Computed values

With PBEsol, we obtain for the Fe-Co-Pd-Ni compound Fe3CoPdNi7 (space group #25) ((001) plane strained biaxially by +1.5%, remaining dimensions unchanged) a total magnetic moment per atom of 1.26 μB/atom.
With MACE-MPA-0 (machine-learned potential), we obtain for KBaFe4As4 (potassium barium iron arsenide) (space group #12) (+1.5% equibiaxial strain in (100)) a volume per atom of 19.7 A^3/atom.
With PBEsol, we obtain for CsO (cesium oxide) (space group #71) (+1% strain applied along the [001] axis) (remark: without LO-TO splitting) a top zone-centre optical mode of 836 cm-1. Experiment gives unstrained CsO (Immm) a highest zone-centre phonon of 742.5 cm⁻¹ (powder, Raman).
Calculations on NiAs-type TiSb (space group P63/mmc) (started as P63/mmc) with PBE yield a ΔEf of -0.47 eV/atom. Experimentally, it has a formation enthalpy of -140.6 kJ/mol, or -0.7286 eV/atom (combustion calorimetry).
With HSE06@PBE, we obtain for BiLi2AsF12 (space group #2) (+0.5% strain applied along the [001] axis) a calculated smallest valence-to-conduction band gap at the same k-point of 4.911 eV.
With r2SCAN, we obtain for ZnSiN2 (space group R3m) a density of 4.811 g/cm3, a mean nearest-neighbour distance of 1.775 Å, an a-axis length of 3.055 Å, a unit cell dimension c of 15.56 Å and a mean distance between the zinc site and the 4 closest atoms of 1.979 Å.
With PBEsol, we obtain for Mo2SSe2Te (space group #156) a me* of 0.57 m_e.
Calculations on wurtzite BeO (space group P63mc) (+3.6% biaxial strain in the (0001) plane, other dimensions held) with Tersoff (force field) yield an energy difference ΔE with respect to the unstrained lattice of 31.21 meV atom⁻¹ and a mean in-plane stress (negative in compression) of 17.39 GPa.
Calculations on Pb3GeSn2 (space group #44) (+4.5% equibiaxial strain in (010)) with MACE-MPA-0 (machine-learned potential) yield an energy difference ΔE with respect to the unstrained lattice of 16.66 meV atom⁻¹ and a mean in-plane stress (negative in compression) of 1.604 GPa.
With HSE06@PBE, we obtain for Zn2STe (space group P-4m2) (-1% biaxial strain in the (001) plane) a calculated bandgap of 1.70 eV. When unstrained ZnS0.5Te0.5 (alloy) is measured, the band gap is 2.36 eV.
Calculations on Ce2LaO3 (space group P-3m1) with SevenNet-0 (machine-learned potential) yield a G_Hill of 54.04 GPa, an isotropic Young's modulus in the Voigt–Reuss–Hill (VRH) scheme of 143.1 GPa, a single-crystal elastic constant C11 of 202.7 GPa, a single-crystal elastic constant C12 of 97.27 GPa, a single-crystal elastic constant C13 of 105.3 GPa and a single-crystal elastic constant C33 of 198.2 GPa.
Calculations on PtCoSi2 (platinum cobalt silicide) (space group #26) (-1.2% strain applied along the [100] axis) with PET-OMat-S (machine-learned potential) yield a volume per atom of 13.4 A^3/atom.
Calculations on rutile GeO2 with PBEsol (remark: without LO-TO splitting) yield a top zone-centre optical mode of 817 cm-1. In experiments on it, the highest zone-centre phonon is 870 cm⁻¹ (rutile, single crystal, B2g, Raman).
With GFN1-xTB (tight binding), we obtain for ordered Ge0.625Si0.375 (space group #8) a volume per atom of 23.4 A^3/atom.
With r2SCAN+rVV10, we obtain for the Co-Ni-Cu-Al compound CoNiCuAl3 (space group #63) a mean density of states in a window of roughly ±0.4 eV centred on EF of 0.469 states/eV per atom.
Calculations on CdTe (cadmium telluride) with PBE+D3(BJ) yield a volume per atom of 34.7 A^3/atom. Experimentally, it has a volume of 34.01 Å³/atom (diffraction).
Calculations on TaVO5 (space group Cmcm) with LDA yield a calculated smallest valence-to-conduction band gap at the same k-point of 1.000 eV.
Calculations on Nb2WMo (space group Pmm2) with r2SCAN yield a mean density of states in a window of roughly ±0.2 eV centred on EF of 0.616 states/eV per atom.
Calculations on the Ta-Ru-Ir-Co compound TaRuIrCo (space group #47) with r2SCAN yield an a-axis length of 3.768 Å, a b lattice parameter of 3.803 Å, a unit cell dimension c of 3.854 Å, a density of 16.03 g/cm3, a mean nearest-neighbour distance of 2.677 Å and a minimum first-shell coordination distance d_min of Ru of 2.677 Å.
With CHGNet 0.3.0 (machine-learned potential), we obtain for the Co-Al compound CoAl3 (space group #221) a wavenumber of the lowest-lying optical phonon at the Brillouin zone centre (negative if imaginary) of -75.16 cm-1.
Calculations on the Ru-Cu-Al compound Ru5CuAl6 (space group #65) (-3.6% strain applied along the [001] axis) with rSCAN yield a mean density of states in a window of roughly ±0.4 eV centred on EF of 0.462 states/eV per atom.
Calculations on LaCo2As2 (lanthanum cobalt arsenide) (space group #139) (-1.5% equibiaxial strain in (001)) with LDA yield a DOS(EF) of 0.652 states/eV per atom, a spin polarization around the Fermi energy of 17.13 %, a highest spin moment of any atom of 0.619 Bohr magnetons and a mean in-plane stress (negative in compression) of -1.550 GPa.
Calculations on bayerite H3AlO3 with GLLB-SC yield a calculated smallest valence-to-conduction band gap at the same k-point of 9.441 eV.
With LDA, we obtain for InGaAsSb (space group #156) a calculated bandgap of 0.00 eV.